Computed values

As measured, unstrained PdSe2 (orthorhombic puckered pentagonal layered, Pbca) has a highest zone-centre phonon of 271.5 cm⁻¹ (300 K, Raman).
Q: What does DFT (r2SCAN) give for 1T-palladium diselenide (+1% uniaxial deformation along [0001]) (remark: without LO-TO splitting)?
A: The top zone-centre optical mode is 232 1/cm.